Computed values

crystal; space group; system; theory; result; experiment
W₂S₃Se; No. 160; -3.6% biaxial strain parallel to (0001); HSE06+D3(BJ); calculated minimum direct energy gap 2.626 eV; -
silver thallium hafnium sulfide Ag₃TlHfS₄; No. 215; -; DFT-HSE06; "calculated minimum direct energy gap 3.563 eV; GH 7.58 GPa; modulus of elasticity (Hill average) 21.10 GPa; C11 54.71 GPa; C12 21.65 GPa; C44 4.22 GPa"; -
Ge₂Sn₃ZnO₆; No. 99; -; RS-DDH; calculated minimum direct energy gap 1.799 eV; -
As₄Se₂S₃; No. 15; -; revPBE0; "calculated minimum direct energy gap 2.312 eV; median of the energy distribution of optical transitions 5.628 eV"; -
C₁₀H₆Cl₂N₂O₄; No. 2; -; HSE06+D3(BJ); calculated minimum direct energy gap 2.440 eV; -
AlGaTe2; Cm; +3% biaxial strain in the (001) plane, other dimensions held; HSE06+D3; "calculated minimum direct energy gap 1.229 eV; orientationally averaged effective hole mass (harmonic average) 0.364 m_0; strain energy per atom 14.27 meV/atom; half-trace of the in-plane stress tensor (compression negative) 2.343 GPa"; -
CsRb₃Cd₄O₂S₄; No. 1; in the CsRb₃Cd₄O₂Se₄ lattice; GW (G₀W₀@r²SCAN); calculated minimum direct energy gap 2.701 eV; -
ZrTiO₄ (zirconium titanate); No. 119; -; evGW@r²SCAN; calculated minimum direct energy gap 5.167 eV; ZrTiO4 (alloy, Pbcn): band gap = 3.65 eV (diffuse reflectance at room temperature)
HgGaCl4; P-1; -1.2% uniaxial strain along [100]; DD-PBE0; calculated minimum direct energy gap 5.237 eV; -
lanthanum gold sulfide LaAuS₂; No. 58; -; vdW-DF; calculated minimum direct energy gap 1.924 eV; -
strontium lead tungsten oxide SrPbW₂O₈; No. 82; in the BaSrW₂O₈ lattice; DFT-HSE06; "calculated minimum direct energy gap 5.351 eV; orientationally averaged effective hole mass (harmonic average) 2.793 m_0"; -
magnesium beryllium cadmium sulfide Mg₂BeCd₃S₆; No. 156; -; DFT-HSE06; "calculated minimum direct energy gap 2.634 eV; orientationally averaged effective hole mass (harmonic average) 0.578 m_0"; -